Computed values

- MgLuCu2 (Fm-3m, no. 225): MACE-MPA-0 (machine-learned potential) mean atomic volume 17.8 Å^3/atom
- C4H5BrClN3 (P-1), +1.5% biaxial strain in the (001) plane: r2SCAN+rVV10 mean atomic volume 11.9 Å^3/atom [observed: unstrained C4H5BrClN3 (P-1): volume = 11.97 Å³/atom (158 K, diffraction)]